DFT results

Sc3TiSn2N2 (space group P3m1), +1.6% biaxial strain in the (0001) plane by r2SCAN meta-GGA -> V/N 16.6 Å^3/atom
Sn3Te (space group P4/mmm) by PBEsol+D3(BJ) -> V/N 27.9 Å^3/atom
SrAg2S2 (space group I4/mmm) by PBEsol+D3 -> V/N 19.9 Å^3/atom
Ir1 P1 Sb1 (space group #14), +0.8% isotropic strain within the (001) plane by HSE06 hybrid DFT -> V/N 18.5 Å^3/atom
Al3 As6 In4 N1 (space group #160), +1.5% isotropic strain within the (0001) plane by DFT (PBEsol) -> V/N 24.5 Å^3/atom
LaRuMnSi2 (space group I-4m2) by MACE-MPA-0 (machine-learned potential) -> V/N 17.7 Å^3/atom
strontium copper tungstate (space group #87), +1.5% isotropic strain within the (100) plane by DFT (PBEsol) -> V/N 12.5 Å^3/atom [experiment: unstrained Sr2CuWO6 (I4/m): volume 12.40 Å³/atom (diffraction)]
Hf5 In2 N3 (space group #166) by PET-OMat-S (machine-learned potential) -> V/N 15.9 Å^3/atom
Zr6RuIn2 (space group P-62m) by SevenNet-l3i5 (machine-learned potential) -> V/N 22.2 Å^3/atom
Ba2 Mo1 O6 Sr1 (space group #225) by DFT (PBEsol) -> V/N 15.6 Å^3/atom
C16H11BrO (space group #14), external pressure of 0.5 GPa by r2SCAN+rVV10 -> V/N 9.8 Å^3/atom [experiment: C16H11BrO (P21/c) at ambient pressure: volume 10.64 Å³/atom (153 K, diffraction)]
Al1 La1 O6 P2 (space group #166), external pressure of 10 GPa by DFT (PBEsol) -> V/N 10.7 Å^3/atom
Al1 Cl6 In1 (space group #5), +1% strain applied along the [100] axis by PET-MAD-S 1.6+D3(BJ) (machine-learned potential) -> V/N 24.4 Å^3/atom
B4 Ni1 (space group #166) by HSE06 hybrid DFT -> V/N 7.2 Å^3/atom
Si5 Sn7 (space group #6) by r2SCAN meta-GGA -> V/N 28.0 Å^3/atom
Cu3 S3 Ta1 Te1 (space group #160), +2% strain applied along the [1-100] axis by HSE06 hybrid DFT -> V/N 23.1 Å^3/atom
Ir4 Mn5 (space group #139) by MACE-MPA-0 (machine-learned potential) (remark: not the ground state) -> V/N 12.8 Å^3/atom
Fr4 Hg1 P2 (space group #166) by HSE06 hybrid DFT -> V/N 47.7 Å^3/atom
Al1 Mn3 V2 (space group #65) by PET-OMat-S (machine-learned potential) -> V/N 12.3 Å^3/atom
Co2 Ni3 (space group #12) by EAM (force field) -> V/N 11.0 Å^3/atom
Co1 Ni3 Ta1 Zr1 (space group #8), Cm chemical order, 33% hetero-pairs by SevenNet-0 (machine-learned potential) -> V/N 13.4 Å^3/atom
iron tetrachloride (space group #121) by r2SCAN+D3(BJ) -> V/N 25.7 Å^3/atom
Cu1 F4 Na2 (space group #14), -1.2% isotropic strain within the (010) plane by vdW-DF -> V/N 13.2 Å^3/atom [experiment: unstrained Cu1 F4 Na2 (P21/c): volume 12.26 Å³/atom (diffraction)]
Cu3 Nb2 S8 (space group #164) by r2SCAN+D3(BJ) -> V/N 21.4 Å^3/atom